Compound & Symmetry & System & Theory & Result & experiment \\
\hline
orthorhombic BrCl3PdTl2 & Amm2 & - & r²SCAN & lattice constant a 4.233 Å; lattice constant b 10.46 Å; lattice constant c 10.06 Å; density 5.231 g/cm³; mean distance to the nearest neighbour 2.617 Å; shortest distance from Cl to its first shell of neighbours 2.317 Å & - \\
hexagonal lanthanum sesquioxide & P-3m1 & uniaxial [1-100] strain of -0.75% & r²SCAN & lattice constant a 3.918 Å; lattice constant c 6.138 Å; density 6.591 g/cm³; mean distance to the nearest neighbour 2.430 Å; shortest distance from O to its first shell of neighbours 2.363 Å; longest distance from O to its first shell of neighbours 2.741 Å & unstrained La2O3 (La2O3 type (D5_2), P-3m1): a = 3.93, c = 6.11 Å; unstrained La2O3 (P-3m1): density 6.51 g/cm³ (approximate) \\
perovskite KMgF3 & Pm-3m & - & r²SCAN & lattice constant a 3.971 Å; density 3.194 g/cm³; mean distance to the nearest neighbour 2.150 Å; shortest distance from Mg to its first shell of neighbours 1.985 Å; longest distance from Mg to its first shell of neighbours 1.985 Å & a = 3.973 Å (perovskite), density 3.2 g/cm³ \\
rhombohedral LiO6Sc2Ta & R3 & +1.5% biaxial strain parallel to (0001) & HSE & lattice constant a 5.355 Å; lattice constant c 14.28 Å; density 5.250 g/cm³; mean distance to the nearest neighbour 2.011 Å; shortest distance from Ta to its first shell of neighbours 1.930 Å; longest distance from Ta to its first shell of neighbours 2.067 Å & - \\
MnFe2Al3 & P4/mmm & - & GGA-PBEsol & lattice constant a 2.849 Å; lattice constant c 8.755 Å; density 5.784 g/cm³; mean distance to the nearest neighbour 2.463 Å; shortest distance from Mn to its first shell of neighbours 2.562 Å; longest distance from Mn to its first shell of neighbours 2.953 Å & - \\
chalcopyrite CGSe & I-42d & under an applied pressure of 2 GPa & r²SCAN & lattice constant a 5.558 Å; lattice constant c 11.00 Å; density 5.692 g/cm³; mean distance to the nearest neighbour 2.391 Å; shortest distance from Ga to its first shell of neighbours 2.413 Å; longest distance from Ga to its first shell of neighbours 2.413 Å & CuGaSe2 (chalcopyrite, I-42d) at ambient pressure: a = 5.614, c = 11.03 Å (298 K), density 5.56 g/cm³ \\
Pb5GeSn4 & I-4m2 & at 4 GPa & r²SCAN & lattice constant a 4.585 Å; lattice constant c 32.43 Å; density 7.713 g/cm³; mean distance to the nearest neighbour 2.795 Å; mean distance from the Pb site to its 4 nearest neighbours 2.809 Å & - \\
orthorhombic PtRu & Pmmn & - & GGA-PBEsol & lattice constant a 2.710 Å; lattice constant b 3.813 Å; lattice constant c 5.482 Å; density 17.37 g/cm³; mean distance to the nearest neighbour 2.640 Å & - \\
YFI2 & P63/mmc & +1.5% biaxial strain in the (11-20) plane & HSE06+D3 & lattice constant a 4.113 Å; lattice constant c 16.19 Å; density 5.121 g/cm³; mean distance to the nearest neighbour 2.761 Å; shortest distance from F to its first shell of neighbours 2.343 Å; longest distance from F to its first shell of neighbours 2.400 Å & - \\
B27 titanium monosilicide & - & - & r²SCAN & lattice constant a 6.509 Å; lattice constant b 3.634 Å; lattice constant c 4.992 Å; density 4.273 g/cm³; mean distance to the nearest neighbour 2.477 Å & a = 6.55, b = 3.64, c = 4.99 Å (published cell of synthetic TiSi, on the paper's own axes), density 4.32 g/cm³ (X-ray) \\
Sn2PbSTe2 & Cm & - & GGA-PBEsol & lattice constant a 7.548 Å; lattice constant b 4.357 Å; lattice constant c 10.63 Å; density 6.953 g/cm³; mean distance to the nearest neighbour 3.026 Å; mean distance from Pb to its 6 nearest neighbours 3.091 Å & - \\
wurtzite-kesterite AZTS & - & +1.5% biaxial strain parallel to (001) & HSE & lattice constant a 6.727 Å; lattice constant b 6.985 Å; lattice constant c 10.51 Å; density 4.625 g/cm³; mean distance to the nearest neighbour 2.425 Å; shortest distance from Sn to its first shell of neighbours 2.406 Å & unstrained Ag2ZnSnS4 (pirquitasite, I-4): density 4.822 g/cm³ (X-ray density, natural mineral) \\